DFT results

Hg2Mg3S2Te3 [Imm2] by PET-MAD-S 1.6 (machine-learned potential) → shear modulus (Hill average) 16.12 GPa, Young's modulus (Hill average) 43.14 GPa, Poisson's ratio (Hill average) 0.338, longitudinal speed of sound in a polycrystal 3.581 km/s, transverse speed of sound in a polycrystal 1.772 km/s, elastic Debye temperature 191.0 K
fcc copper, +2% [001] uniaxial strain by r2SCAN+D3(BJ)-ATM → resistivity times mean free path, ρλ (in the basal plane) 6.555 10⁻¹⁶ Ω m², resistivity times mean free path, ρλ (along c) 6.483 10⁻¹⁶ Ω m², energy relative to the unstrained cell 1.004 meV/atom, uniaxial stress, positive in tension 1.614 GPa
brownmillerite-type Sr$_{2}$In$_{2}$O$_{5}$, ε$_{biax}$ = -1.2% in the (100) plane by r²SCAN → volume 15.4 Å³/atom [experiment: unstrained Sr2In2O5 (Ima2): volume 15.46 Å³/atom (diffraction)]
MgCd2WO6 [R3] by r²SCAN → electron effective mass 0.90 m_e
NiSbO$_{2}$ [C222$_{1}$], +3% strain along [100], no Poisson relaxation by r²SCAN → lowest optical phonon at the zone centre (negative if imaginary) -40.00 cm⁻¹
In$_{3}$Ga$_{2}$P$_{4}$As [Imm2] by PBEsol → formation energy -0.25 eV/atom
Mg$_{2}$V$_{2}$IBr$_{7}$ [Cm] by HSE06+D3(BJ) (remark: not the ground state) → volume 25.9 Å³/atom
hexagonal GeSb4Te7 [P-3m1], +2.4% uniaxial strain along [1-100] by LDA (remark: doubtful: the gap is so narrow that the bands may be crossed or inverted) → calculated smallest direct gap 0.112 eV
CsKMg$_{2}$As$_{2}$ [P4mm] by ωB97X → calculated smallest direct gap 5.698 eV
Sr$_{2}$Ca$_{4}$GeO$_{8}$ [I4/mmm] by SevenNet-0+D3(BJ) (machine-learned potential) → volume 14.9 Å³/atom
AuIn$_{2}$ [P4/mmm] by AM05 → formation energy -0.13 eV/atom [experiment: AuIn2 (Fm-3m): formation enthalpy -18 kcal/mol (298.15 K)]
In$_{2}$Ga$_{3}$As$_{2}$Sb$_{3}$ [Imm2] by r²SCAN → formation energy -0.27 eV/atom
CoTiO$_{3}$ (cobalt metatitanate) [R$\bar{3}$] by PBEsol → magnetic moment 0.60 μB/atom
Zr$_{2}$P$_{2}$O [C2/m], ε$_{biax}$ = -1% in the (100) plane by vdW-DF-cx (remark: doubtful: the result may owe much to the strain of another method's geometry) → density of states within about 0.2 eV of the Fermi level 0.176 states/eV per atom
RbRhO$_{2}$ [R$\bar{3}$m] by LDA → lowest optical phonon at the zone centre (negative if imaginary) 110.8 cm⁻¹
CdPdNiIn [F$\bar{4}$3m] by HSE06 → bulk modulus 125 GPa
Y2AuCu [Amm2] by PBEsol → resistivity at 300 K 32.4 μΩ cm
Zr$_{2}$TaSi$_{6}$ [C222] by PET-OMat-S (machine-learned potential) (remark: without LO-TO splitting) → highest zone-center phonon 367 cm-1
BeCd$_{4}$S$_{5}$ [I$\bar{4}$], P = 2 GPa by MACE-MPA-0 (machine-learned potential) → volume 22.4 Å³/atom
Hf$_{2}$CuSn [P4/mmm] by HSE06 → calculated band gap 0.00 eV
Hf$_{2}$Zr$_{4}$Ga$_{3}$N$_{3}$ [P1] by PET-OMAD-S (machine-learned potential) → bulk modulus 141 GPa
LaZrPd$_{2}$ [P4/mmm] by MACE-MPA-0 (machine-learned potential) → shear modulus (Hill average) 22.13 GPa, Young's modulus (Hill average) 60.42 GPa, elastic constant C11 101.2 GPa, elastic constant C12 73.05 GPa, elastic constant C13 54.50 GPa, elastic constant C33 107.5 GPa
ordered Rb$_{0.5}$K$_{2.5}$P [P3m1], ε$_{biax}$ = +0.75% in the (0001) plane by PBEsol → lowest optical phonon at the zone centre (negative if imaginary) 49.72 cm⁻¹
LaPtCu$_{4}$ [F$\bar{4}$3m] by WC → volume 15.0 Å³/atom